Computed values

| Compound | Symmetry | Case | observed | Functional | Remark | Result |
|---|---|---|---|---|---|---|
| CaZnGe | P63/mmc | - | - | GGA-PBEsol | - | volume 21.0 A^3/atom |
| Cs2Ca2SbAs | P4mm | - | - | SOGGA11-X | - | computed energy gap 3.44 eV |
| Fe4Co2Al3Si3 | Imm2 | - | - | HSE12s | - | volume 10.3 A^3/atom |
| ordered Ge0.5Si2.5C | P3m1 | - | - | r²SCAN | - | density of states within about 0.2 eV of the Fermi energy 0.178 states/eV per atom |
| monoclinic Ag2CO3 | - | at a pressure of 8 GPa | Ag2CO3 (P21/m) at ambient pressure: volume 12.57 Å³/atom (diffraction) | SOGGA11 | - | volume 12.9 A^3/atom |
| Cu2In | Cmcm | at a pressure of 4 GPa | - | r²SCAN | - | computed energy gap 0.00 eV |
| AcZn2VN4 | I-42m | ε_[001] = +1%, uniaxial | - | r²SCAN | without LO-TO splitting | highest optical phonon frequency at Γ 791 cm^-1 |
| Ca4MgTe2S3 | Imm2 | - | - | r²SCAN | doubtful | electron effective mass 0.46 m₀ |